First-principles data

1. beta-MoZnO4, W at the Zn position, 1/4 substitution: hybrid DFT (HSE06) calculated widest gap near the Fermi level 1.096 eV, calculated gap between filled and empty levels 0.944 eV [experimental value: MoZnO4 (P2/c): optical gap 3.17 eV (at an unstated temperature, by optical absorption, on a powder of microcrystals)]